Formula  Space group  Case  measured  Method  Remark  Result
Ba3ZrTi2O9  No. 123  on the lattice of Pb3ZrTi2O9  -  DFT (r2SCAN)  -  calculated direct gap Eg,dir 2.413 eV
NiSi2  No. 225  -  a = 5.395 Å (fluorite), density 4.803 g/cm³ (cubic)  DFT-PBE  -  lattice parameter a 5.448 angstrom; density ρ 4.718 g/cc; mean NN distance 2.359 angstrom
Nb3Au  No. 223  -  -  PET-OMat-S (machine-learned potential)  -  frequency of the lowest Γ-point optical mode (negative values denote imaginary frequencies) 65.62 cm-1
Sb2S3  -  2D sheet, +0.5% biaxial strain in its plane  -  PET-OMat-S (machine-learned potential)  without LO-TO splitting  maximum zone-center phonon frequency (no LO-TO splitting) 275 cm-1
Sn2CGe  No. 156  -  -  DFT-PBEsol  -  frequency of the lowest Γ-point optical mode (negative values denote imaginary frequencies) 32.20 cm-1
MoSe2  -  2D sheet, +2% biaxial strain in its plane  -  PBE0@PBE  -  calculated electronic band gap 2.6 eV
LaCrGe3  P63/mmc  -  ordered moment 1.25 μB (hexagonal BaNiO3-type, for Cr)  DFT (LDA)  -  DOS near EF (about ±0.2 eV) 0.392 states/eV per atom; DOS spin polarization near EF -48.98 %; largest atomic spin magnetic moment 1.386 μ_B
AuIn3PAs3  No. 38  -  -  DFT-PBE  -  V/N 28 A^3/atom
NbWSn2S8  Cm  +2% uniaxial strain along [100]  -  optB88-vdW  -  calculated electronic band gap 0.0 eV
Sc3In2Ga3  No. 187  +1% uniaxial strain along [0001]  -  DFT (LDA)  -  lattice parameter a 6.289 angstrom; lattice parameter c 4.626 angstrom; density ρ 6.012 g/cc; mean NN distance 2.873 angstrom; shortest In nearest-neighbour distance 2.958 angstrom; longest In–neighbour distance in the first coordination sphere 3.152 angstrom
rhombohedral perovskite LaAlO3  -  -  band gap 5.6 eV (perovskite)  hybrid DFT (HSE06)  -  calculated electronic band gap 5.5 eV
Zn5S3Te2  No. 160  -  -  PET-MAD-S 1.6 (machine-learned potential)  -  C44 26.31 GPa
Cs4HgCdTe2  No. 166  -  -  PET-OMAD-S (machine-learned potential)  -  formation energy per atom -0.7 eV/atom
In5ScN6  Pmm2  -  -  GFN1-xTB (tight binding)  -  frequency of the lowest Γ-point optical mode (negative values denote imaginary frequencies) 32.02 cm-1
BiSeBr  No. 62  on the lattice of BiSeI  -  DFT (r2SCAN)  -  me* 0.33 m₀
TaNb4C5  R-3m  -  -  PET-OMAD-S (machine-learned potential)  -  C44 173.8 GPa
CdI2-type HfS2  -  -  highest zone-centre phonon 338 cm⁻¹ (Raman at room temperature)  MACE-MPA-0+D3(BJ) (machine-learned potential)  without LO-TO splitting  maximum zone-center phonon frequency (no LO-TO splitting) 334 cm-1
hcp Al  -  -  Al (Fm-3m): shear modulus 27 GPa (291 K), Young's modulus 69 GPa (293 K)  DFT-PBEsol  -  DOS near EF (about ±0.2 eV) 0.420 states/eV per atom; avg. Fermi velocity vF 14.65 10⁵ m/s; VRH shear modulus G 21.12 GPa; VRH Young's modulus 58.23 GPa; C11 126.8 GPa; C12 63.25 GPa
HgS  P63mc  -  -  SevenNet-l3i5+D3(BJ) (machine-learned potential)  -  frequency of the lowest Γ-point optical mode (negative values denote imaginary frequencies) 15.16 cm-1
Cs2LiPb3I9  P-3m1  -  -  DFT-PBE  -  formation energy per atom -1.0 eV/atom
SnPbSi  No. 6  -  -  DFT-PBE  -  formation energy per atom 0.3 eV/atom
Mg2LaMn9  No. 194  -  -  DFT-PBE  -  lattice parameter a 5.147 angstrom; lattice parameter c 15.84 angstrom
ZrSi2O6  No. 21  -  -  DFT-PBE  -  calculated electronic band gap 5.1 eV
PtHgIn  No. 156  -3.6% biaxial strain in the (0001) plane  -  DFT (r2SCAN)  -  V/N 22 A^3/atom
Zr2TaNbN4  Pmm2  -  -  SevenNet-0 (machine-learned potential)  -  VRH shear modulus G 105.3 GPa; VRH Young's modulus 283.2 GPa; ν_VRH 0.344; polycrystalline longitudinal sound velocity 6.931 km/s; transverse elastic wave velocity in the polycrystal 3.378 km/s; θD from elastic constants 500.3 K
In8P3As5  No. 38  Amm2 order with 54% unlike pairs  -  GFN1-xTB (tight binding)  -  V/N 27 A^3/atom
Tl2ClI  -  2D sheet, +3% biaxial strain in its plane  -  DFT-PBEsol  -  calculated electronic band gap 2.4 eV
InGa3O6  Cm  -  -  LAK  doubtful: it includes the strain energy of another functional's geometry  formation energy per atom -2.1 eV/atom
GaS  No. 166  -  GaS (P63/mmc): volume 21.57 Å³/atom (diffraction)  PBE+D3(BJ)  -  V/N 22 A^3/atom
SiO2  Cc  -3% uniaxial strain along [100]  unstrained SiO2 (P42/mnm): optical gap 8.75 eV (single crystal, 290 K, optical absorption threshold)  HSE06@PBE  -  calculated direct gap Eg,dir 7.428 eV
In2Ga2N3Sb  No. 1  -  -  SevenNet-l3i5 (machine-learned potential)  -  formation energy per atom 0.1 eV/atom
B2NP  P3m1  -  -  GFN1-xTB (tight binding)  -  C13 80.04 GPa; C33 621.3 GPa; C44 149.1 GPa